First-principles data

Q: What does r2SCAN meta-GGA give for Yb2InGe2 [P4/mbm, tetragonal]?
A: The unit cell dimension a is 7.261 Å and the c-axis length is 4.290 Å.
As measured, it has a = 7.199, c = 4.303 Å (120 K, diffraction).

Q: What does DFT-LDA give for an atomically thin sheet of TaSn2Se6 [C2/m, monoclinic] (2 layers)?
A: The N(E) within ~0.2 eV of EF is 0.214 states/eV per atom.

Task: estimate the DFT (PBEsol) result for a thin (100)-oriented layer of MnNi4Ge (about 11 Å thick (on the ordered crystal's own axes)).
Answer: unit cell dimension a 3.487 Å, lattice parameter b 5.064 Å, average nearest-neighbor distance 2.443 Å and z_max − z_min of the atomic positions 9.827 Å

Task: estimate the GAM result for substitutional Pd on the Ni site in CoNiZn2 [Fm-3m, cubic] (1 in 8).
Answer: N(E) within ~0.4 eV of EF 0.913 states/eV per atom

Q: What does HSE12+SOC give for the (100) surface of MgLaZn2In [I-4m2, tetragonal] (4.4 Å film)?
A: The electron work function is 3.43 eV.

Q: What does r2SCAN meta-GGA give for Y substituting for Ba in BaNi3 [P63/mmc] (1 in 8)?
A: The N(E) within ~0.4 eV of EF is 0.997 states/eV per atom.

Q: What does r2SCAN meta-GGA give for substitutional Li on the Cu site (site 2 of 2) in CuTa2O6 [Immm, orthorhombic] (1 in 4)?
A: The net spin magnetic moment per cell is 2 μB and the largest local magnetic moment (spin contribution) is 0.676 μB.

Q: What does DFT (PBEsol) give for Zr3Pt2PdZn3 [P-62m, hexagonal]?
A: The heat of formation is -0.77 eV per atom.

Q: What does r2SCAN meta-GGA give for Ag12InAu3 [Fmm2]?
A: The mean separation ⟨d⟩ between gold and its 12 closest neighbors is 2.914 Å.

Q: What does r2SCAN meta-GGA give for substitutional vanadium on the Ti site in perovskite Ti3AlC (1 in 24)?
A: The unit cell dimension a is 4.159 Å, the average bond length at the dopant site (2 nearest neighbors) is 2.046 Å and the relative change in volume per atom is -0.589 %.

Task: estimate the r2SCAN meta-GGA result for Al substituting for Zn in NiZnAs [F-43m] (1 in 8).
Answer: unit cell dimension a 5.615 Å, average bond length at the dopant site (4 nearest neighbors) 2.395 Å and relative change in volume per atom 0.100 %

Q: What does r2SCAN+D3(BJ) give for an atomically thin sheet of LaAt3 [Cmcm, orthorhombic] (2 layers)?
A: The directionally averaged hole effective mass (harmonic mean) is 0.387 m_e.

Q: What does r2SCAN meta-GGA give for the (11-20) surface of La2FePdO6 [R-3, rhombohedral] (11.3 Å film) (remark: not the ground state)?
A: The electron work function is 4.91 eV.

Task: estimate the vdW-DF3-opt2 result for O substituting for N (site 5 of 6) in Hf3Zr2TaN6 [P3m1] (1 in 24).
Answer: N(E) within ~0.4 eV of EF 0.295 states/eV per atom

Task: estimate the SCAN+rVV10 result for a neutral vacant Nb site (site 3 of 5) in ordered Ta0.125Nb0.875P [Amm2, orthorhombic] (32-atom cell, from the pure elements) (remark: doubtful: it includes the strain energy of another functional's geometry).
Answer: E_f 4.85 eV

Task: estimate the vdW-DF3-opt1 result for the (100) surface of LaNiAgSi2 [P4/nmm, tetragonal] (6.3 Å film) (remark: doubtful: it includes the strain energy of another functional's geometry).
Answer: E_surf 1.62 J/m2